Simulation summary

With MACE-MPA-0 (machine-learned potential), we obtain for K2S2O5 [P2_1/m, #11] a volume of 19 Å³/atom. Experiment gives K2S2O5 (P21/m) a volume of 17.50 Å³/atom (diffraction).